{"formula": "Cu-Al compound CuAl3", "sg": "Pm-3m, No. 221", "xc": "PET-OMAD-S (machine-learned potential)", "volume [Å3/atom]": 14.7}
{"formula": "ordered SnS0.5Se0.5", "sg": "Pmn21, No. 31", "xc": "LDA", "volume [Å3/atom]": 24.4}
{"formula": "ScLa2AlO6", "sg": "R-3", "xc": "LDA", "volume [Å3/atom]": 11.6}
{"formula": "Ga5P2As3", "sg": "R3m", "xc": "MACE-MPA-0 (machine-learned potential)", "volume [Å3/atom]": 22.5}
{"formula": "germanium oxide", "sg": "P1, No. 1", "experiment": "GeO2 (P42/mnm): volume 9.21 Å³/atom (diffraction)", "xc": "rigid-ion Morse (force field)", "volume [Å3/atom]": 22.4}
{"formula": "ordered In0.25Al0.5Ga0.25As0.75Sb0.25", "sg": "Cm, No. 8", "xc": "PBEsol", "volume [Å3/atom]": 25.5}
{"formula": "Cu2GeSe4", "sg": "I-42m, No. 121", "xc": "PBEsol", "volume [Å3/atom]": 21.6}
{"formula": "Co5NiP3", "sg": "Amm2", "xc": "PBE", "volume [Å3/atom]": 10.7}
{"formula": "BiTaNbGe2Sb", "sg": "Imm2", "xc": "PBE", "volume [Å3/atom]": 20.4}
{"formula": "cubic potassium tantalum oxide", "experiment": "volume 12.69 Å³/atom (298 K, diffraction)", "xc": "PBE", "volume [Å3/atom]": 13.1}
{"formula": "HfSnSe3S", "sg": "P1, No. 1", "xc": "MACE-MPA-0 (machine-learned potential)", "remark": "doubtful: it relaxed to a cell whose proportions differ from the given one's by over 8%", "volume [Å3/atom]": 23.7}
{"formula": "In-Al compound In2Al5", "sg": "C2/m, No. 12", "xc": "PET-OMat-S (machine-learned potential)", "volume [Å3/atom]": 20.2}
{"formula": "Fe-Cu compound FeCu", "sg": "P4/mmm, No. 123", "xc": "PET-OMat-S (machine-learned potential)", "volume [Å3/atom]": 11.8}
{"formula": "ordered Sn0.3Ge0.4Si0.3", "sg": "Cm, No. 8", "xc": "PBEsol", "volume [Å3/atom]": 25.7}
{"formula": "SnSi2 (tin silicide)", "sg": "P3m1, No. 156", "xc": "PBE", "volume [Å3/atom]": 25.3}
{"formula": "PbZnO2", "sg": "P4mm", "xc": "r2SCAN+rVV10", "volume [Å3/atom]": 16.1}
{"formula": "Ni-Ir compound NiIr3", "sg": "Pm-3m, No. 221", "xc": "SevenNet-l3i5 (machine-learned potential)", "volume [Å3/atom]": 13.6}
{"formula": "K4Mg3NiF12", "sg": "Im-3m", "xc": "PBEsol", "volume [Å3/atom]": 12.7}
{"formula": "ordered Mg0.5Zn0.5O", "sg": "P3m1, No. 156", "xc": "SevenNet-0+D3(BJ) (machine-learned potential)", "volume [Å3/atom]": 12.0}
{"formula": "LaSi2NbO8", "sg": "I-4m2, No. 119", "xc": "PBEsol", "volume [Å3/atom]": 11.8}
{"formula": "In4TeSe2S", "sg": "Pm", "xc": "PBE+D3(BJ)", "volume [Å3/atom]": 30.1}
{"formula": "ordered In0.5Ga0.5Sb", "sg": "P3m1, No. 156", "xc": "PBE", "volume [Å3/atom]": 33.3}
{"formula": "Cd2MgZn3O6 (cadmium magnesium zinc oxide)", "sg": "P1, No. 1", "xc": "r²SCAN", "volume [Å3/atom]": 13.3}
{"formula": "BC8 germanium", "experiment": "Ge (Fd-3m): volume 22.64 Å³/atom (298 K, diffraction)", "xc": "MACE-MPA-0 (machine-learned potential)", "volume [Å3/atom]": 21.7}
{"formula": "Mg2SnO4", "sg": "Pbam", "xc": "rigid-ion Morse (force field)", "volume [Å3/atom]": 11.2}
{"formula": "ordered Ta0.5Nb0.5MoIr2Si2", "sg": "Pm, No. 6", "xc": "PBE", "remark": "doubtful", "volume [Å3/atom]": 14.8}
{"formula": "zinc-blende gallium(III) nitride", "experiment": "GaN (P63mc): volume 11.52 Å³/atom (diffraction)", "xc": "optB88-vdW", "volume [Å3/atom]": 11.9}
{"formula": "ordered AlP0.4As0.6", "sg": "R3m, No. 160", "xc": "CHGNet 0.3.0 (machine-learned potential)", "volume [Å3/atom]": 22.2}
{"formula": "CoPd3Ge2Si2", "sg": "Pm, No. 6", "xc": "PBEsol", "volume [Å3/atom]": 14.7}
{"formula": "bcc molybdenum", "experiment": "volume 15.59 Å³/atom (diffraction)", "xc": "PBE", "volume [Å3/atom]": 15.8}
{"formula": "ZrWSi", "sg": "P-62m", "xc": "MACE-MPA-0 (machine-learned potential)", "volume [Å3/atom]": 16.7}
{"formula": "RuPtNi4Si6 (ruthenium platinum nickel silicide)", "sg": "I-42m, No. 121", "xc": "PBEsol", "volume [Å3/atom]": 13.4}